Ge8S3SeTe4 in R-3m, #166 | HSE06 | theoretical energy band gap: 0.50 eV
ZrSnTi2Te8 in C2/m, #12 | r2SCAN+D3(BJ) | density: 6.151 g/cc | avg. NN distance rNN: 2.805 Å | cell length a: 13.06 Å | unit cell dimension b: 7.936 Å | cell parameter along the c axis: 9.468 Å | lattice angle β of the conventional cell: 133.1 deg
PbPtWO6 in P312, #149 | LDA | bulk modulus: 110 GPa
Ba2TlTaO6 in Fm-3m, #225, +1.6% uniaxial strain along [001] | r2SCAN (remark: without LO-TO splitting) | highest phonon wavenumber at q = 0 (without LO–TO splitting): 801 cm⁻¹
Cs2GeCl6 in Fm-3m | PBEsol | ΔEf: -1.51 eV/atom [measured: formation enthalpy = -1451 kJ/mol, or -1.671 eV/atom (single crystal, 298 K)]
AlVO4 in Fd-3m, #227 | r2SCAN (remark: without LO-TO splitting) | highest phonon wavenumber at q = 0 (without LO–TO splitting): 991 cm⁻¹
Al2Ga2PAsSb2 in Amm2, #38 | HSE06 | hole effective mass mh* harmonically averaged over directions: 0.179 m0 | enthalpy of mixing ΔH_mix from the Amm2 end members Ga4PAsSb2 and Al4PAsSb2: 3.059 meV atom⁻¹
InGa2AsSb2 in P3m1, #156, -3% biaxial strain in the (10-10) plane | PBEsol | mean density of states in a window of roughly ±0.2 eV centred on EF: 0.072 states/eV per atom | energy relative to the unstrained structure: 16.34 meV atom⁻¹ | average of the two in-plane principal stresses (tension taken as positive): -3.104 GPa
CaZr2TeO8 in Cmmm, #65, +1.5% biaxial strain in the (001) plane | r2SCAN+rVV10 | atomic volume: 13.0 Å³/atom
TmBi2S4Br in P4/mmm | HSE06 | theoretical energy band gap: 0.00 eV
NaBaZr2O6 in P4/mmm, #123, on the lattice of NaBaNb2O6 | HSE06 | mean density of states in a window of roughly ±0.2 eV centred on EF: 0.402 states/eV per atom
RbMgAgTe2 in I-4m2, #119, +0.5% uniaxial strain along [001] | r2SCAN | static dielectric constant ε0: 10.4
SiP in P-3m1, #164 | r2SCAN+D3(BJ) | atomic volume: 20.4 Å³/atom [measured: SiP (Cmc21): volume = 20.64 Å³/atom (293 K, diffraction)]
LaZnAs in P63/mmc, #194 | WC | theoretical energy band gap: 0.00 eV
InSbO4 in C2/m, #12 | PBEsol (remark: doubtful) | static dielectric constant ε0: 13.7
In2GaAlN4 in P3m1, #156 | PBEsol | lowest optical phonon frequency at Γ (imaginary shown as negative): 64.45 cm⁻¹ | Tr(κL)/3 at 300 K: 53.12 W/mK | lattice thermal conductivity perpendicular to the c axis at 300 K: 63.02 W/mK | c-axis lattice thermal conductivity at 300 K: 33.32 W/mK | κl,avg (300 K, no isotope scattering): 53.99 W/mK